Calculated properties

compound  space group  case  observed  method  result
B2 CoAl  Pm-3m  -  -  r²SCAN  total magnetic moment per atom 0.00 μ_B/atom
Sr₂Si₅N₈  Pmn2₁, #31  temperature: 300  -  Boltzmann equation in PET-MAD, on a structure that the potential relaxed and DFT didn't  off-diagonal fraction κ_OD/κ_L at room temperature (phonon Boltzmann transport, MLFF) 15.81 %; τ_4ph⁻¹/τ_tot⁻¹ for heat-carrying phonons at room temperature (machine-learned potential, Boltzmann equation) 8.9 %; Λ_50 at room temperature (phonon BTE, MLIP) 4.4 nm; a-axis lattice thermal conductivity at room temperature (BTE, machine-learned potential) 4.73 W m-1 K-1; lattice contribution to the thermal conductivity along b at room temperature (Boltzmann transport, ML interatomic potential) 3.52 W m-1 K-1; lattice thermal conductivity along the c axis at room temperature (BTE, MLIP) 3.57 W m-1 K-1
SrCaCuP₂O₈  P-1, #2  -  -  r²SCAN+U  largest site-resolved magnetic moment 0.73 Bohr magnetons; saturation magnetization 0.00 T; energetic preference for ferromagnetism over the lowest-lying alternative ordering -1 meV per magnetic atom
YRuB2  Pnma  -  -  linear response in PBEsol  electron-phonon interaction constant λ 0.97
L12 Pt₃Cr  Pm-3m, #221  -  volume = 14.52 Å³/atom (diffraction)  r²SCAN+rVV10  volume per atom 14.6 Å^3/atom
Ag₂GeTeSe₂  Cmc2₁, #36  -  -  HSE06+D3  calculated band gap 1.07 eV
Bi₂Ca  Cmcm, #63  (150) surface plane  -  r²SCAN  vacuum work function 3.63 eV
GaHf₂C  P6₃/mmc, #194  -  -  r²SCAN  crystallographic density D_x 11.24 g/cm3; energy relative to the most stable decomposition products 20 meV/atom; cohesive energy E_c 6.69 eV per atom; D(E_F) 0.25 per eV per atom
Cu₂Sc₂P₃  R-3m, #166  -  -  r²SCAN  total magnetic moment per atom 0.00 μ_B/atom
InY₅Se₄  I4/m, #87  -  -  r²SCAN+rVV10  heat of formation -1.77 eV per atom
SnPbTe₂  R-3m, #166  -  -  r²SCAN+rVV10  max. principal κ_L (300 K, BTE, r2SCAN) 1.15 W m-1 K-1
Ir₂Zr₂Ca  I4/mmm, #139  (103) surface plane  -  r²SCAN  vacuum work function 3.12 eV